Simulation summary

We ran DFT-PBE on TiGe₂O₆ (space group C2) (-3% biaxial strain in the (010) plane) and found that its V/N is 15 Å³/atom. When NiFeO₃ (space group R3̄) is calculated with PET-OMat-S (machine-learned potential), the V/N is 10 Å³/atom. When GaAl3N4 (space group P3m1) (-0.8% uniaxial strain along [0001]) is calculated with DFT-PBEsol, the V/N is 11 Å³/atom. When FePtNi6 (space group P4/mmm) is calculated with DFT-PBE, the V/N is 12 Å³/atom. We ran DFT-PBE on La₂NP (space group R3̄m) (-0.5% biaxial strain in the (0001) plane) and found that its V/N is 23 Å³/atom. We ran DFT-PBE on Zn₄PbSe₅ (space group I4/mmm) (at 1.5 GPa) and found that its V/N is 21 Å³/atom. When cubic lead hafnium oxide (started as Pm-3m) is calculated with DFT-PBEsol, the V/N is 14 Å³/atom. Experimentally, PbHfO3 (Pbam) has a volume of 13.97 Å³/atom (diffraction). When Si₂GeO₆ (space group C222) (+1.2% biaxial strain in the (100) plane) is calculated with DFT-PBEsol, the V/N is 15 Å³/atom. When La₃Cs₃Si₂Cl₄ (space group Cc) is calculated with DFT-PBE, the V/N is 39 Å³/atom. We ran DFT-PBEsol on TiWSi₂ (space group Imm2) (-1% uniaxial strain along [001]) and found that its V/N is 14 Å³/atom. When cadmium monoantimonide (space group Pbca) is calculated with DFT-PBEsol, the V/N is 28 Å³/atom. In experiments on it, the volume is 28.46 Å³/atom (diffraction). We ran rev-vdW-DF2 on ruthenium tetraoxide (space group C2/c) (at 2 GPa) and found that its V/N is 14 Å³/atom.